DFT results

Formula  Symmetry  Functional  Atomic volume [Å³/atom]  expt.
Pb3 Sc5  No. 193  r²SCAN  24.2  volume 23.90 Å³/atom (diffraction)